NpRu2Si2 (I4/mmm) / GGA-PBEsol / density of states N(E) averaged over approximately EF ± 0.2 eV 2.106 states/eV per atom / spin polarization around the Fermi energy 74.38 % / largest atomic spin magnetic moment 3.359 Bohr magnetons; vs observed: ordered moment = 1.5 μB (for Np)
Pt-Au compound PtAu (R-3m) / GGA-PBEsol / density of states N(E) averaged over approximately EF ± 0.2 eV 0.608 states/eV per atom / ⟨vF⟩ 6.290 10⁵ m/s
tantalum niobium silicide (TaNb2Si2) (P4/mbm), +0.8% biaxial strain in the (110) plane / GGA-PBEsol / density of states N(E) averaged over approximately EF ± 0.2 eV 0.618 states/eV per atom / elastic strain energy 2.113 meV atom⁻¹ / average in-plane stress (tensile positive) 3.065 GPa
neodymium scandium antimonide (NdScSb) (I4/mmm) / PBEsol+SOC / density of states N(E) averaged over approximately EF ± 0.2 eV 2.340 states/eV per atom / largest atomic spin magnetic moment 3.304 Bohr magnetons / max. abs. orbital moment on a single atom 2.356 Bohr magnetons
scandium sulfide (Sc3S4) (C2/m), -2.25% biaxial strain in the (010) plane / r2SCAN meta-GGA / density of states N(E) averaged over approximately EF ± 0.2 eV 0.286 states/eV per atom / elastic strain energy 10.88 meV atom⁻¹ / average in-plane stress (tensile positive) -3.813 GPa
TiCo3 (I4/mmm) / DFT-LDA / density of states N(E) averaged over approximately EF ± 0.2 eV 1.473 states/eV per atom / ⟨vF⟩ 1.853 10⁵ m/s / largest atomic spin magnetic moment 0.000 Bohr magnetons
Tl2NbBr4I2 (I4/mmm) / SOGGA / density of states N(E) averaged over approximately EF ± 0.2 eV 0.816 states/eV per atom
Ru-Co-Cu-Al compound RuCoCuAl (P4mm), +4.5% shear strain between [001] and [110] / rev-vdW-DF2 / density of states N(E) averaged over approximately EF ± 0.2 eV 1.219 states/eV per atom / ⟨vF⟩ 2.532 10⁵ m/s / spin polarization around the Fermi energy -35.75 % / largest atomic spin magnetic moment 0.966 Bohr magnetons
Mg-Co-Ga compound Mg2Co2Ga3 (C2/m), +1% biaxial strain in the (001) plane / GGA-PBEsol / density of states N(E) averaged over approximately EF ± 0.2 eV 0.590 states/eV per atom / elastic strain energy 1.049 meV atom⁻¹ / average in-plane stress (tensile positive) 1.153 GPa
Mg-Zn compound MgZn2 (C2/c), +1.5% biaxial strain in the (001) plane, other dimensions held / GGA-PBEsol / density of states N(E) averaged over approximately EF ± 0.2 eV 0.261 states/eV per atom / elastic strain energy 1.362 meV atom⁻¹
Co-Pd compound Co4Pd (R-3m), spins ferromagnetic / optB88-vdW / density of states N(E) averaged over approximately EF ± 0.2 eV 1.012 states/eV per atom / spin polarization around the Fermi energy -68.02 % / largest atomic spin magnetic moment 1.709 Bohr magnetons
Pt-Sn compound Pt3Sn (Fm-3m) / HSE06 hybrid DFT / density of states N(E) averaged over approximately EF ± 0.2 eV 0.348 states/eV per atom / ⟨vF⟩ 10.19 10⁵ m/s